First-principles data

We ran r2SCAN+rVV10 and r2SCAN on ordered Mg₀.₅Cd₀.₅Te (P3m1, no. 156) and found that its elastic constant (C11) is 58.6 GPa, its elastic constant (C12) is 34.0 GPa, its elastic constant (C13) is 27.7 GPa, its elastic constant (C33) is 66.8 GPa, its elastic constant (C44) is 10.7 GPa and its elastic constant (C14) is -0.1 GPa.

When SbB₃O₆ (C2, no. 5) is calculated with r²SCAN, the elastic constant (C11) is 222 GPa, the elastic constant (C12) is 68.8 GPa, the elastic constant (C13) is 58.0 GPa, the elastic constant (C22) is 55.9 GPa, the elastic constant (C23) is 11.9 GPa and the elastic constant (C33) is 142 GPa.

We ran r²SCAN on BaB₄S₇ (Pmn2₁, no. 31) and found that its elastic constant (C44) is 44.6 GPa, its elastic constant (C55) is 59.6 GPa and its elastic constant (C66) is 60.8 GPa.

We ran r2SCAN+rVV10 and r2SCAN on SnZrSe₄ (Imm2, no. 44) and found that its elastic constant (C11) is 98.0 GPa, its elastic constant (C12) is 18.0 GPa, its elastic constant (C13) is 13.3 GPa, its elastic constant (C22) is 85.1 GPa, its elastic constant (C23) is 11.0 GPa and its elastic constant (C33) is 31.2 GPa.

We ran r2SCAN+rVV10 and r2SCAN on BeCdTe₂ (Cm, no. 8) and found that its elastic constant (C46) is 6.0 GPa.

When Ge₂Ta₂O₁₂S (Cc, no. 9) is calculated with r²SCAN, the elastic constant (C44) is 34.2 GPa, the elastic constant (C55) is 34.9 GPa, the elastic constant (C66) is 44.5 GPa, the elastic constant (C15) is -7.5 GPa, the elastic constant (C25) is -17.6 GPa and the elastic constant (C35) is -13.0 GPa.

When In₂ZnAg₂S₅ (Cm, no. 8) is calculated with r²SCAN, the elastic constant (C46) is -4.4 GPa.

We ran r2SCAN+rVV10 and r2SCAN on AlCdCuTe₃ (Cm, no. 8) and found that its elastic constant (C46) is -5.8 GPa.

When TaAl₃Sr₃Si₂O₁₄ (P321, no. 150) is calculated with r²SCAN, the elastic constant (C11) is 167 GPa, the elastic constant (C12) is 66.5 GPa, the elastic constant (C13) is 77.2 GPa, the elastic constant (C33) is 210 GPa, the elastic constant (C44) is 64.9 GPa and the elastic constant (C14) is -4.3 GPa.

When ZnSrOTe (P6₃mc, no. 186) is calculated with r²SCAN, the elastic constant (C11) is 102 GPa, the elastic constant (C12) is 44.8 GPa, the elastic constant (C13) is 26.8 GPa, the elastic constant (C33) is 75.6 GPa and the elastic constant (C44) is 24.0 GPa.

We ran r²SCAN on GaScZn₃O₆ (R3m, no. 160) and found that its elastic constant (C11) is 258 GPa, its elastic constant (C12) is 142 GPa, its elastic constant (C13) is 117 GPa, its elastic constant (C33) is 276 GPa, its elastic constant (C44) is 48.8 GPa and its elastic constant (C14) is -4.0 GPa.

We ran r2SCAN+rVV10 and r2SCAN on ordered CdTe₀.₂Se₀.₈ (P3m1, no. 156) and found that its elastic constant (C11) is 70.4 GPa, its elastic constant (C12) is 44.3 GPa, its elastic constant (C13) is 37.7 GPa, its elastic constant (C33) is 80.1 GPa, its elastic constant (C44) is 11.5 GPa and its elastic constant (C14) is -0.6 GPa.

When zirconium tungstate (P2₁3, no. 198) is calculated with r²SCAN, the elastic constant (C11) is 155 GPa, the elastic constant (C12) is 72.7 GPa and the elastic constant (C44) is 27.5 GPa. Experiment gives ZrW2O8 (P213) a C11 of 127.6 GPa (alpha, cubic, single crystal, 300 K, pulse-echo ultrasound), a C12 of 75.5 GPa (0 K, resonant ultrasound) and a C44 of 29.4 GPa (0 K, resonant ultrasound).

We ran r²SCAN on molybdenum trioxide (Pc, no. 7) and found that its elastic constant (C11) is 58.5 GPa, its elastic constant (C12) is -6.3 GPa, its elastic constant (C13) is 16.9 GPa, its elastic constant (C22) is 113 GPa, its elastic constant (C23) is 38.4 GPa and its elastic constant (C33) is 51.8 GPa.

When InNaBr₄ (P2₁2₁2₁, no. 19) is calculated with r2SCAN+rVV10 and r2SCAN, the elastic constant (C11) is 28.0 GPa, the elastic constant (C12) is 10.5 GPa, the elastic constant (C13) is 9.5 GPa, the elastic constant (C22) is 22.7 GPa, the elastic constant (C23) is 9.4 GPa and the elastic constant (C33) is 19.3 GPa.

We ran r²SCAN on ZnTeO₄ (Pnc2, no. 30) and found that its elastic constant (C11) is 273 GPa, its elastic constant (C12) is 105 GPa, its elastic constant (C13) is 84.1 GPa, its elastic constant (C22) is 250 GPa, its elastic constant (C23) is 138 GPa and its elastic constant (C33) is 292 GPa.

When BiB2O4(OH) (P31) is calculated with r²SCAN, the elastic constant (C15) is -1.4 GPa.

We ran r²SCAN on Ba2Si3O8 (P21) and found that its elastic constant (C46) is -0.4 GPa.

When VCrY₂O₈ (F222, no. 22) is calculated with r2SCAN+U and HSE06, the elastic constant (C11) is 322 GPa, the elastic constant (C12) is 86.2 GPa, the elastic constant (C13) is 92.0 GPa, the elastic constant (C22) is 161 GPa, the elastic constant (C23) is 130 GPa and the elastic constant (C33) is 168 GPa.

We ran r²SCAN on Ba₃Pb₂B₃O₉Br (C222₁, no. 20) and found that its elastic constant (C44) is 26.1 GPa, its elastic constant (C55) is 29.5 GPa and its elastic constant (C66) is 23.4 GPa.

When BeZnTe₂ (Cm, no. 8) is calculated with r2SCAN+rVV10 and r2SCAN, the elastic constant (C11) is 104 GPa, the elastic constant (C12) is 28.3 GPa, the elastic constant (C13) is 37.7 GPa, the elastic constant (C22) is 101 GPa, the elastic constant (C23) is 35.7 GPa and the elastic constant (C33) is 96.9 GPa.

When wurtz-kesterite FeAg₂SiS₄ is calculated with r2SCAN and HSE06, the elastic constant (C44) is 15.9 GPa, the elastic constant (C55) is 18.0 GPa, the elastic constant (C66) is 14.8 GPa, the elastic constant (C15) is 1.7 GPa, the elastic constant (C25) is 0.0 GPa and the elastic constant (C35) is 1.7 GPa.

When digallium pentatelluride (Cmc2₁, no. 36) is calculated with r2SCAN+rVV10 and r2SCAN, the elastic constant (C44) is 11.3 GPa, the elastic constant (C55) is 7.0 GPa and the elastic constant (C66) is 17.9 GPa.

We ran r²SCAN on In₂MgCu₂S₅ (Cm, no. 8) and found that its elastic constant (C11) is 114 GPa, its elastic constant (C12) is 39.0 GPa, its elastic constant (C13) is 55.5 GPa, its elastic constant (C22) is 117 GPa, its elastic constant (C23) is 57.3 GPa and its elastic constant (C33) is 93.8 GPa.

When AgYSe₂ (P2₁2₁2₁, no. 19) is calculated with r²SCAN, the elastic constant (C11) is 79.1 GPa, the elastic constant (C12) is 38.2 GPa, the elastic constant (C13) is 44.4 GPa, the elastic constant (C22) is 81.7 GPa, the elastic constant (C23) is 47.2 GPa and the elastic constant (C33) is 98.5 GPa.

We ran r²SCAN on Sm₄Na₅Si₄O₁₆F (I4̄, no. 82) and found that its elastic constant (C11) is 164 GPa, its elastic constant (C12) is 84.1 GPa, its elastic constant (C13) is 74.7 GPa, its elastic constant (C33) is 191 GPa, its elastic constant (C44) is 53.0 GPa and its elastic constant (C66) is 42.4 GPa.

When Cu2B2SeS3 (C2) is calculated with r²SCAN, the elastic constant (C46) is -5.6 GPa.

When ZnCuLaAs₂ (P3m1, no. 156) is calculated with r²SCAN, the elastic constant (C11) is 153 GPa, the elastic constant (C12) is 40.7 GPa, the elastic constant (C13) is 46.5 GPa, the elastic constant (C33) is 149 GPa, the elastic constant (C44) is 1.9 GPa and the elastic constant (C14) is 6.3 GPa.

When gadolinium chromium borate (R32, no. 155) is calculated with r2SCAN+U and HSE06, the elastic constant (C11) is 378 GPa, the elastic constant (C12) is 179 GPa, the elastic constant (C13) is 118 GPa, the elastic constant (C33) is 228 GPa, the elastic constant (C44) is 67.9 GPa and the elastic constant (C14) is 42.5 GPa.

When Na2PtS2 (Cmc21) is calculated with r²SCAN, the elastic constant (C44) is 22.1 GPa, the elastic constant (C55) is 10.2 GPa and the elastic constant (C66) is 16.7 GPa.

We ran r2SCAN+U and HSE06 on WNiCaSrO₆ (Pc, no. 7) and found that its elastic constant (C46) is 0.6 GPa.

We ran r2SCAN+U and HSE06 on CrCsF₄ (P6̄2m, no. 189) and found that its elastic constant (C11) is 50.7 GPa, its elastic constant (C12) is 17.0 GPa, its elastic constant (C13) is 16.7 GPa, its elastic constant (C33) is 162 GPa and its elastic constant (C44) is 16.7 GPa.